First-principles data

When an AgHg2BSe4(001) slab (I-42m, tetragonal) is calculated with r²SCAN+rVV10, the surface energy σ is 0.3 J/m2.
We ran r²SCAN, with independent particles on Sr2W2N5 (C2/m, monoclinic) (gap: HSE06, wavelength: 365, period: 100, width: 30, height: 150) and found that its n (film, λ = 365 nm) is 2.76 and its film k at 365 nm is 0.69.
We ran r²SCAN, from the optical spectrum on rock-salt ScS (Fm-3m) and found that its intraband plasma frequency is 6.70 eV.
When Ti3SiO (Cmcm, orthorhombic) is calculated with a learned potential, Reuss's bound at 300 K, on a structure that the potential relaxed and DFT didn't, the bulk modulus in the Reuss approximation at 300 K computed with a machine-learned force field is 171.2 GPa.
When YAlTeO6 (P-31c, trigonal) is calculated with Boltzmann equation in r²SCAN, the Wigner coherence term as a fraction of the total lattice thermal conductivity at 300 K (r2SCAN, Boltzmann transport) is 2.76 %, the κ_ph anisotropy ratio (max/min, 300 K, r2SCAN-BTE) is 1.28, the lowest directional κ_L at 300 K (r2SCAN, phonon BTE) is 9.87 W/(m K), the mean relative phonon linewidth at 300 K (BTE, r2SCAN) is 0.90 % and the orientationally averaged κ_lat at 300 K from r2SCAN is 11.68 W/(m K).
We ran DFT (r2SCAN) on orthorhombic SrGe2 and found that its volume is 27 Å³/atom. In experiments on SrGe2 (P-3m1), the volume is 25.11 Å³/atom (diffraction).
When RuGa2 (Fddd, orthorhombic) is calculated with hybrid DFT (HSE06), the theoretical smallest direct gap is 1.50 eV.
We ran the bands' velocities (r²SCAN, with PBEsol's spin-orbit correction) on Y2InSn3 (Cmmm, orthorhombic) and found that its Drude plasma energy at the r2SCAN level, with any correction for the spin-orbit interaction is 4.97 eV.